| compound | space group | case | theory | remark | result | measured |
|---|---|---|---|---|---|---|
| SbOCl₃ | P4₂/mnm | at 1.5 GPa | r²SCAN+rVV10 | - | average volume per atom 21.1 Å³ per atom | - |
| Cs4RhCuC4 | P-3m1 | - | PBEsol | doubtful | effective mass of electrons 0.52 m_0 | - |
| K₂PtC₂ | P-3m1 | +1% uniaxial strain along [11-20] | r2SCAN | - | lattice parameter a 5.127 Å; unit-cell parameter c 5.197 Å; mass density 4.142 g/cm³; mean NN distance 2.099 Å; min. K–1NN distance 2.999 Å; longest center-to-vertex distance in the K coordination polyhedron 3.025 Å | unstrained K2PtC2 (P-3m1): a = 5.094, c = 5.227 Å (4 K, neutron powder diffraction) |
| BaSnS₂ | P2₁/c | +3% biaxial strain in the (010) plane, other dimensions held | LDA | - | mean NN distance 2.680 Å; min. S–1NN distance 2.530 Å; longest center-to-vertex distance in the S coordination polyhedron 2.617 Å | - |
| tricobalt tetraoxide (Co₃O₄) | Fd-3m | -4.5% biaxial strain in the (001) plane | PBE | - | mass density 6.305 g/cm³; mean NN distance 1.891 Å; min. Co–1NN distance 1.889 Å; longest center-to-vertex distance in the Co coordination polyhedron 1.944 Å; lattice strain perpendicular to the (001) planes 4.910 % | unstrained Co3O4 (spinel, Fd-3m): density = 6.11 g/cm³ (X-ray density) |
| Ga₃AlN₄ | P3m1 | +1.2% biaxial strain in the (10-10) plane | PBEsol | - | unit-cell parameter c 10.40 Å; mass density 5.356 g/cm³; mean NN distance 1.932 Å; min. N–1NN distance 1.911 Å; longest center-to-vertex distance in the N coordination polyhedron 1.975 Å; lattice strain perpendicular to the (10-10) planes -0.742 % | - |
| GeSiCSn | Pmm2 | - | PBE | - | lattice parameter a 3.269 Å; lattice parameter b 4.008 Å; unit-cell parameter c 5.637 Å; mass density 5.203 g/cm³; mean NN distance 2.135 Å | - |
| Ga₃As₂Sb | P3m1 | +6.75% shear strain between [11-20] and [1-100] | PBEsol | - | E_strained − E_unstrained 12.91 meV/atom; shearing stress 2.484 GPa | - |
| MoSn₃S₈ | R-3m | - | PET-MAD-S 1.6 (machine-learned potential) | - | VRH shear modulus G 25.25 GPa; aggregate Young's modulus Y (VRH) 62.84 GPa; c11 68.94 GPa; c12 22.36 GPa; c13 21.94 GPa; c33 103.8 GPa | - |
| spinel Mg₂VO₄ | - | - | MACE-MPA-0 (machine-learned potential) | - | bulk elastic modulus 156 GPa | - |
| ScNbH₂ | Pmmm | +3.6% biaxial strain in the (100) plane, other dimensions held | PET-MAD-S 1.6 (machine-learned potential) | - | wavenumber of the lowest-lying optical phonon at the Brillouin zone centre (negative if imaginary) 198.8 cm-1 | - |
| Ga₂Al₅P₂As₅ | R3m | - | LAK | doubtful: it includes the strain energy of another functional's geometry | formation energy per atom -0.60 eV atom⁻¹ | - |
| AsPS₃ | C2/m | - | PBE+D3(BJ) | doubtful | direction-averaged hole mass m_h (harmonic mean) 0.269 m_0 | - |
| LiCrS₂ | P-3m1 | - | WC | not the ground state | largest on-site spin moment 2.800 μ_B | ordered moment = 2.26 μB (powder, for Cr, neutron diffraction) |
| HfTi₂SiO₈ | Pmmm | at 7.5 GPa | B3LYP | - | theoretical smallest valence-to-conduction band gap at the same k-point 3.178 eV | - |
| HfCr2Ni9 | I4/mmm | - | PBE | - | lattice parameter a 3.583 Å; unit-cell parameter c 21.77 Å | - |